Computed values

Formula & Space group & Method & Remark & Formation energy from the elements [eV/atom] & experiment \\
\hline
ordered Hf$_{0.5}$Zr$_{0.5}$ReSi & Amm2, orthorhombic & PW91 & doubtful: it includes the strain energy of another functional's geometry & -0.76 & - \\
Ir4GeSi3 & Pm & PBEsol & doubtful: it includes the strain energy of another functional's geometry & -0.61 & - \\
W$_{2}$MoO$_{9}$ & Cmmm, orthorhombic & PBEsol & - & -2.11 & - \\
fluorite-type SrCl2 & Fm-3m & SevenNet-l3i5 (machine-learned potential) & - & -2.53 & formation enthalpy = -198.1 kcal/mol (single crystal, 298 K) \\
ScInAl2O6 & R3 & MACE-MPA-0 (machine-learned potential) & - & -2.88 & - \\
CrRe2O9 & P4/mmm & PBEsol & - & -1.57 & - \\
Co$_{2}$Ni$_{3}$Si$_{10}$ & I4/mmm, tetragonal & PBEsol & - & -0.54 & - \\
AlB$_{2}$P$_{2}$As & I$\bar{4}$m2, tetragonal & PBEsol & - & -0.17 & - \\
In3AlSb4 & Pmmm & PET-MAD-S 1.6 (machine-learned potential) & doubtful: it relaxed to a cell whose proportions differ from the given one's by over 8% & 0.12 & - \\
CaBGeP & P4/nmm, tetragonal & MACE-MPA-0 (machine-learned potential) & - & -0.32 & - \\
LiFeWO$_{4}$ & P4$_{3}$22, tetragonal & PBE+U & - & -2.02 & - \\
PtInSn & Pmmn, orthorhombic & PET-OMat-S (machine-learned potential) & - & -0.49 & - \\
ZnSnN$_{2}$ & P$\bar{6}$m2, hexagonal & PBE+D3(BJ) & - & 0.73 & - \\
ZrTa3Si4 & Cmc21 & PBEsol & - & -0.60 & - \\
ordered Na$_{2}$AgSb$_{0.5}$As$_{0.5}$ & Amm2, orthorhombic & PBE & - & -0.38 & - \\
ordered Ba$_{0.5}$Sr$_{0.5}$HfO$_{3}$ & I$\bar{4}$2m, tetragonal & PBEsol & doubtful & -3.40 & - \\
Cd5S2Se2Te & I-4m2 & optB88-vdW & doubtful: it includes the strain energy of another functional's geometry & -0.59 & - \\
Co$_{2}$PtNiSi$_{4}$ & Pm, monoclinic & WC & doubtful: it includes the strain energy of another functional's geometry & -0.63 & - \\
ZnO & P6$_{3}$mc, hexagonal & SevenNet-l3i5 (machine-learned potential) & - & -1.44 & ZnO (zincite, P63mc): formation enthalpy = -83.7 kcal/mol (298 K) \\
Na$_{2}$CuClBr$_{2}$ & P3m1, trigonal & LDA & - & -1.38 & - \\
Y$_{2}$Al$_{2}$BN$_{5}$ & R3m, rhombohedral & PET-MAD-S 1.6 (machine-learned potential) & - & -1.01 & - \\
Hg$_{3}$S$_{2}$Se & P$\bar{3}$m1, trigonal & PBE & doubtful & 0.03 & - \\
trigonal FeS$_{3}$SeW & P3m1 & LDA & doubtful: it includes the strain energy of another functional's geometry & -0.54 & - \\
ordered Mg$_{0.5}$Zn$_{0.5}$O & Pm, monoclinic & r2SCAN & - & -2.28 & - \\
PtNiSi & F$\bar{4}$3m, cubic & LAK & doubtful: it includes the strain energy of another functional's geometry & -0.60 & - \\
ordered NaCl$_{0.8}$Br$_{0.2}$ & I4/mmm, tetragonal & r2SCAN & - & -2.05 & - \\
zinc-blende SiC & - & PBE & - & -0.24 & formation enthalpy = -73.19 kJ/mol, or -0.3793 eV/atom (298.15 K) \\
HfTaC$_{2}$ & P4/mmm, tetragonal & WC & - & -0.85 & - \\
AuCuSb$_{2}$ & P$\bar{3}$m1, trigonal & revPBE+D3(BJ) & - & 0.03 & - \\
B$_{7}$N$_{6}$P & I$\bar{4}$m2, tetragonal & PBEsol & - & -1.01 & - \\
Li2PbNSb & P4/mmm & PET-OMAD-S (machine-learned potential) & - & -0.01 & - \\
ordered WS$_{0.5}$SeTe$_{0.5}$ & P3m1, trigonal & r2SCAN & doubtful: it includes the strain energy of another functional's geometry & -0.50 & - \\